Calculated properties

triclinic MgPbSeS in P1 by HISS => volume per atom 26.4 Å³ per atom
rhombohedral In6AlAs6Bi in R3m by PET-MAD-S 1.6 (machine-learned potential) => volume per atom 28.8 Å³ per atom
Y2AuAg in Fm-3m by PBEsol => volume per atom 22.6 Å³ per atom
hexagonal Ca2PdCuP2 in P-6m2 by rVV10 => volume per atom 19.7 Å³ per atom
tetragonal In2GaPSb2 in P-4m2 by r²SCAN => volume per atom 29.8 Å³ per atom
trigonal ScPd2CuGa2 in P-3m1 by PBEsol => volume per atom 15.2 Å³ per atom
hexagonal Sb2Te in P-3m1 by LDA => volume per atom 30.8 Å³ per atom
trigonal Hf2PtSe6 in P-3m1 by optB88-vdW => volume per atom 24.5 Å³ per atom
tetragonal Mg4Cu3In in P4/mmm by SCAN+rVV10 => volume per atom 16.3 Å³ per atom
TlHfS2Cl in P21/m, -1.5% uniaxial strain along [010] by PET-OMAD-S (machine-learned potential) => volume per atom 25.3 Å³ per atom
monoclinic Cd2Zn2Se3Te in C2 by r²SCAN => volume per atom 27.0 Å³ per atom
tetragonal ScKF4 in P4/mmm by WC => volume per atom 13.3 Å³ per atom; vs measured: ScKF4 (C2/m): volume = 16.71 Å³/atom (293 K, diffraction)
tetragonal MnBeGeSiAs4 in I-4 by HSE06 => volume per atom 21.4 Å³ per atom
tetragonal Y3Ag in P4/mmm by r²SCAN+SOC => volume per atom 28.8 Å³ per atom
trigonal MoPtS3Te in P3m1 by r²SCAN+rVV10 => volume per atom 20.6 Å³ per atom
orthorhombic TiIrCu in Cmcm, under an applied pressure of 7.5 GPa by PBEsol => volume per atom 13.3 Å³ per atom
tetragonal VNi2Ag in P4/mmm by HSE06 => volume per atom 12.8 Å³ per atom
cubic ordered Mg0.75Hg0.25Te in P-43m, under an applied pressure of 4 GPa by WC => volume per atom 31.0 Å³ per atom
rhombohedral CaLaNS in R3m by LDA => volume per atom 19.6 Å³ per atom
trigonal Fr3HBr2 in P-3m1 by PBEsol => volume per atom 43.7 Å³ per atom
Bi2O2Se in I4/mmm, +1.5% uniaxial strain along [001] by PBEsol => volume per atom 18.4 Å³ per atom; vs measured: unstrained Bi2O2Se (I4/mmm): volume = 18.49 Å³/atom (diffraction)
cubic LiTiRhPb in F-43m, ε_[001] = +1%, uniaxial by AM05 => volume per atom 15.8 Å³ per atom
W3MoCo2 in Fmm2 by PET-OMat-S (machine-learned potential) => volume per atom 14.1 Å³ per atom
tetragonal PbCaF4 in I41/amd by HSE06 => volume per atom 15.6 Å³ per atom
tetragonal Ti4RhIn in P4/mmm by PBEsol => volume per atom 16.5 Å³ per atom
cubic TiNbAl4 in F-43m by r²SCAN => volume per atom 15.8 Å³ per atom
tetragonal CsBe4P3 in P4/mmm, under an applied pressure of 4 GPa by HSE06 => volume per atom 15.9 Å³ per atom
titanite-type CaSi2O5 in C2/c by r²SCAN+rVV10 => volume per atom 10.0 Å³ per atom; vs measured: volume = 10.00 Å³/atom (diffraction)
CsRb2At3 in P-3m1, +0.5% biaxial strain in the (0001) plane by r²SCAN => volume per atom 57.4 Å³ per atom
NaYO2 in P63/mmc by r²SCAN => volume per atom 14.0 Å³ per atom; vs measured: NaYO2 (C2/c): volume = 13.62 Å³/atom (diffraction)
Lu2MoO6 in I-42m by PET-OMat-S (machine-learned potential) => volume per atom 13.5 Å³ per atom
tetragonal CrAu4 in I4/m by HSE06 (remark: not the ground state) => volume per atom 17.3 Å³ per atom